Computed values

LiMgPt4 (space group P-6) (+1.2% biaxial strain in the (0001) plane) was studied in DFT (PBE), where its volume equals 15.5 Å³/atom. CdIn2GeO6 (space group P-6m2) was studied in r2SCAN meta-GGA, where its formation energy equals -1.51 eV/atom. A two-dimensional structure of V2MoReSeS7 was studied in DFT (PBE), where its largest spin moment on one atom equals 0.787 μB. Within GW (G0W0@PBE), α-CsCl (space group Pm-3m) (-1% biaxial strain in the (111) plane) is found to have a theoretical smallest direct gap of 7.784 eV. As measured, unstrained CsCl (CsCl type, Pm-3m) has a band gap of 8.3 eV (mostly low-temperature values). Ga2Al2Sb3As (space group Fmm2) was studied in DFT (PBEsol), where its volume equals 27.3 Å³/atom. Pd2Se3S (space group Pc) (at 1 GPa) was studied in r2SCAN meta-GGA, where its theoretical band gap equals 0.00 eV. Pd5Mg3 (space group Pbam) was studied in DFT (PBE), where its volume equals 15.8 Å³/atom. Within PBE+D3(BJ), InS (space group P-6m2) (on the lattice of InSe) is found to have a mean distance to the nearest neighbour of 2.580 Å and a mean distance from the S site to its 3 nearest neighbours of 2.580 Å. A two-dimensional structure of MgMnCl4 was studied in DFT (PBE), where its magnetic moment equals 0.83 μB/atom. PtCuAl3 (space group P3m1) was studied in r2SCAN meta-GGA (remark: without LO-TO splitting), where its highest zone-center phonon equals 377 cm-1. GaAl2N2P (space group P21) (on the lattice of GaAl2N2As) was studied in DFT (PBE), where its theoretical smallest direct gap equals 2.307 eV. Within DFT (PBE), MgSn5As4 (space group P-42m) (remark: doubtful) is found to have a density of states within about 0.2 eV of the Fermi level of 0.265 states/eV per atom. NbZr2SnO8 (space group Amm2) was studied in DFT (PBEsol), where its volume equals 11.3 Å³/atom. Within Stillinger-Weber (force field), Zn2SSe (space group P3m1) is found to have a bulk modulus of 84 GPa. Within PET-OMAD-S (machine-learned potential), open-framework Si (Si24) is found to have a volume of 21.6 Å³/atom. Measurements on Si (Fd-3m) find a volume of 20.02 Å³/atom (diffraction). Within PBE+D3(BJ), WVS4 (space group P-6m2) (-1% uniaxial strain along [1-100]) is found to have a mean transverse strain of 0.170 %. CuInO2 (space group P4mm) (at 4 GPa) was studied in PET-OMat-S (machine-learned potential), where its volume equals 12.2 Å³/atom. Measurements on CuInO2 (R-3m) at ambient pressure find a volume of 13.60 Å³/atom (diffraction). LiGaO2 (space group P63/mmc) was studied in PBE+D4, where its volume equals 11.0 Å³/atom. Measurements on LiGaO2 (Pna21) find a volume of 10.75 Å³/atom (diffraction). Within DFT (PBEsol), MnFeNiO4 (space group Imma) (at 7.5 GPa) (remark: doubtful: the average over energy may be far from the value at the Fermi level itself, and can even change the other way) is found to have a spin polarisation near the Fermi level of 58.74 %. Within DFT (PBEsol), tetragonal TiH2 is found to have a lattice constant a of 3.177 Å, a lattice constant c of 4.135 Å, a density of 3.968 g/cm³, a mean distance to the nearest neighbour of 1.895 Å, a shortest distance from H to its first shell of neighbours of 1.895 Å and a longest distance from H to its first shell of neighbours of 2.247 Å. In experiments on TiH2 (I4/mmm), a = 4.44 Å (ε, face-centred tetragonal, face-centred tetragonal cell, cathodically formed hydride layer) and the density is 3.9 g/cm³ (tetragonal). Within r2SCAN meta-GGA, rock-salt ScP (space group Fm-3m) is found to have a density of 3.343 g/cm³, a mean distance to the nearest neighbour of 2.662 Å, a lattice constant a of 5.324 Å and a mean distance from the P site to its 6 nearest neighbours of 2.662 Å. When ScP (Fm-3m) is measured, the density is 3.364 g/cm³ (X-ray) and a = 5.309 Å (NaCl type, 298 K). Within PET-OMat-S+D3(BJ) (machine-learned potential), TiGeO4 (space group Cmmm) (+0.8% biaxial strain in the (001) plane) is found to have a volume of 10.2 Å³/atom. TiSnPt2S8 (space group C2/m) was studied in DFT (PBE), where its hole mass (harmonic mean over directions) equals 0.861 m_e. Within DFT (PBE), RuNiAl2 (space group P4/mmm) (-3% biaxial strain in the (001) plane) is found to have a volume of 12.5 Å³/atom.